How well do first-principles methods describe Ba2NaReO6 (Fm-3m)?

Lattice constant a: calculated: PBEsol 8.291 Å; PBE 8.388 Å | measured: 8.297 Å (single crystal, single-crystal diffraction); 8.296 Å (cubic ordered perovskite); 8.278 Å (diffraction)
Volume: calculated: PBE 14.75 Å³/atom; SevenNet-0 (machine-learned potential) 14.91 Å³/atom; LAK 14.74 Å³/atom; MACE-MPA-0 (machine-learned potential) 14.86 Å³/atom; PBEsol 14.02 Å³/atom; r2SCAN 14.28 Å³/atom; WC 14.09 Å³/atom; r2SCAN+rVV10 14.06 Å³/atom | measured: 14.18 Å³/atom (diffraction)